Q: What does HSE06+D3(BJ) give for ZrSeS₄ (space group #10)?
A: The min. optical phonon freq. at Γ (imag. as negative) is -151.6 cm⁻¹.

Task: estimate the DFT (r2SCAN) result for Sc3In2N5 (space group R-3m).
Answer: cell parameter a 3.243 Å, length of lattice vector c 39.12 Å, ρ 6.077 g/cc and mean nearest-neighbour distance 2.265 Å

Task: estimate the DFT (r2SCAN) result for NbNi₃ (space group #221).
Answer: N(E) within ~0.2 eV of E_F 1.477 states/eV per atom, mean Fermi velocity ⟨v_F⟩ 1.690 10⁵ m/s, degree of spin polarisation around E_F 58.14 % and highest spin moment of any atom 0.322 μ_B

Task: estimate the PBE0 result for Al₂SiS (space group #122) (-1% uniaxial strain along [100]).
Answer: computed band gap 2.37 eV

Task: estimate the hybrid DFT (HSE06) result for HgO (space group #186) (on the lattice of CdO).
Answer: computed band gap 0.00 eV
In the lab, unstrained HgO (Pnma) shows a band gap of 2.15 eV (300 K).

Task: estimate the DFT (PBEsol) result for MnAu₂ (space group #71) (on the lattice of MnPt2).
Answer: N(E) within ~0.2 eV of E_F 0.475 states/eV per atom, mean Fermi velocity ⟨v_F⟩ 5.811 10⁵ m/s, degree of spin polarisation around E_F -37.96 % and highest spin moment of any atom 3.588 μ_B
Experiment gives unstrained MnAu2 (tetragonal, I4/mmm) an ordered moment of 3.04 μB (for Mn, 290 K).

Q: What does DFT (r2SCAN) give for Sr₂AlGa₃S₄Se₄ (space group #6)?
A: The ρ is 3.972 g/cc, the mean nearest-neighbour distance is 2.442 Å, the cell parameter a is 6.148 Å, the unit-cell edge length b is 10.83 Å, the length of lattice vector c is 6.185 Å and the conventional unit-cell parameter β is 119.7 degrees.

Task: estimate the r2SCAN+D4 result for AgCuF6 (space group P312) (+1.2% shear strain between [11-20] and [1-100]).
Answer: computed band gap 0.75 eV

Q: What does BEEF-vdW give for NiSc (space group #63)?
A: The cell volume per atom is 16.7 Å³ per atom.
Measurements on NiSc (Pm-3m) find a volume of 15.94 Å³/atom (diffraction).

Task: estimate the DFT (r2SCAN) result for LaAuSn (space group #216).
Answer: B_0 75 GPa

Q: What does rev-vdW-DF2 give for Ta₃MoZn₂C₂ (space group #156) (remark: doubtful: it includes the strain energy of another functional's geometry)?
A: The formation enthalpy is -0.37 eV atom⁻¹.

Task: estimate the MS0 result for WB (space group P21/m).
Answer: cell volume per atom 10.2 Å³ per atom
Experiment gives WB (I41/amd) a volume of 10.27 Å³/atom (diffraction).

Q: What does DFT (PBEsol) give for Pd5In (space group P-6m2)?
A: The min. optical phonon freq. at Γ (imag. as negative) is 45.28 cm⁻¹, the ρ_ab (phonon-limited, 300 K) is 24.34 micro-ohm cm, the phonon-limited resistivity along the c axis at room temperature is 49.40 micro-ohm cm, the electron-phonon coupling parameter is 0.391 and the electron mean free path λ (300 K) is 5.416 nm.

Q: What does PET-OMAD-S (machine-learned potential) give for cubic BaMoO₃ (-2% uniaxial strain along [111]) (remark: without LO-TO splitting)?
A: The ω_max(Γ) is 554 cm⁻¹.

Q: What does DFT (r2SCAN) give for BeZnTe₂ (space group #115) (+0.8% uniaxial strain along [110])?
A: The orientation-averaged phonon thermal conductivity at room temperature is 20.04 W/(m·K), the lattice thermal conductivity κ_⊥ (normal to c) at room temperature is 21.14 W/(m·K), the κ_L along the c axis at room temperature is 17.85 W/(m·K) and the mean κ_lat of the monoisotopic crystal at room temperature is 22.07 W/(m·K).

Task: estimate the DFT (PBEsol) result for TiPdSi₂ (space group #31).
Answer: B_0 161 GPa

Task: estimate the SCAN result for Ta₃PdZn₂ (space group #123).
Answer: N(E) within ~0.2 eV of E_F 0.512 states/eV per atom

Task: estimate the DFT (PBEsol) result for CdZn₃TeSe₃ (space group #6).
Answer: min. optical phonon freq. at Γ (imag. as negative) 43.34 cm⁻¹

Task: estimate the DFT (r2SCAN) result for alpha-GeTe (space group #160).
Answer: min. optical phonon freq. at Γ (imag. as negative) 107.6 cm⁻¹, orientation-averaged phonon thermal conductivity at room temperature 3.395 W/(m·K), lattice thermal conductivity κ_⊥ (normal to c) at room temperature 4.183 W/(m·K), κ_L along the c axis at room temperature 1.820 W/(m·K) and mean κ_lat of the monoisotopic crystal at room temperature 3.495 W/(m·K)
When GeTe (R3m) is measured, the thermal conductivity is 1.75 W/(m K) (polycrystal, 295 K, less the electrons' part, laser flash), the thermal conductivity is 3.37 W/(m K) (rhombohedral, polycrystal, 7.8e+20 carriers per cm³, 298 K, lattice part) and the thermal conductivity is 7 W/(m K) (300 K).

Q: What does DFT (PBEsol) give for CuPSe (space group Pnma) (on the lattice of CuPS)?
A: The computed band gap is 0.00 eV.

Q: What does PET-OMat-S (machine-learned potential) give for chalcopyrite CdSnAs2 (space group I-42d) (-1.5% biaxial strain in the (100) plane)?
A: The cell volume per atom is 29.2 Å³ per atom.

Q: What does DFT (r2SCAN) give for CdPt₂Si₂ (space group #12) (on the lattice of MgPt2Si2) (remark: without LO-TO splitting)?
A: The ω_max(Γ) is 435 cm⁻¹.

Task: estimate the DFT (r2SCAN) result for HfZrO₄ (space group #14).
Answer: d_min(Zr–any atom) 2.099 Å

Task: estimate the DFT (PBEsol) result for BaSr₃SiGe₃ (space group #25) (remark: without LO-TO splitting).
Answer: ω_max(Γ) 279 cm⁻¹

Task: estimate the DFT (r2SCAN) result for NbNiSn (space group #216).
Answer: N(E) within ~0.2 eV of E_F 1.153 states/eV per atom and mean Fermi velocity ⟨v_F⟩ 2.393 10⁵ m/s

Q: What does DFT (r2SCAN) give for ScCoC2 (space group Amm2)?
A: The N(E) within ~0.2 eV of E_F is 0.361 states/eV per atom, the mean Fermi velocity ⟨v_F⟩ is 2.833 10⁵ m/s, the G_VRH is 103.7 GPa, the Hill-averaged Young's modulus is 263.9 GPa, the Poisson's ratio (Voigt–Reuss–Hill average) is 0.273 and the longitudinal sound velocity v_l (polycrystalline) is 8.092 km/s.

Task: estimate the rVV10 result for SnGe₂SeTe₂ (space group #156).
Answer: C13 21.82 GPa, C33 36.69 GPa, C44 23.09 GPa and Poisson's ratio (Voigt–Reuss–Hill average) 0.248

Q: What does MS1 give for Cd3ZnTe4 (space group P-4m2)?
A: The formation enthalpy is -0.44 eV atom⁻¹.

Task: estimate the RPA@r2SCAN result for ScRh₂PtB (space group #123).
Answer: formation enthalpy -0.79 eV atom⁻¹

Q: What does DFT (PBEsol) give for beta-NiMn (+3% uniaxial strain along [001])?
A: The N(E) within ~0.2 eV of E_F is 0.745 states/eV per atom, the mean Fermi velocity ⟨v_F⟩ is 3.359 10⁵ m/s, the degree of spin polarisation around E_F is -60.50 %, the highest spin moment of any atom is 3.435 μ_B, the strain energy per atom is 0.638 meV/atom and the σ (uniaxial, tension positive) is 0.987 GPa.

Task: estimate the HSE06+D3(BJ) result for Ga₂S₃ (space group #36).
Answer: cell volume per atom 19.3 Å³ per atom
Experiment gives Ga2S3 (Cc) a volume of 21.34 Å³/atom (294 K, diffraction).

Q: What does DFT (PBEsol) give for Ti₂Zr₂BiSb (space group #63)?
A: The N(E) within ~0.4 eV of E_F is 0.973 states/eV per atom and the highest zone-center phonon frequency of the computed cell is 258.0 cm⁻¹.